DFT results

| Crystal | Space group | Method | Theoretical minimum direct band gap [eV] | expt. |
|---|---|---|---|---|
| BN | F-43m, cubic | GW (G₀W₀@PBE) | 11.06 | BN (hexagonal (layered), P63/mmc): smallest direct gap = 6.42 eV (film, 300 K, photocurrent excitation spectroscopy) |
| half-Heusler ScPdSb | - | DFT-r2SCAN | 1.288 | - |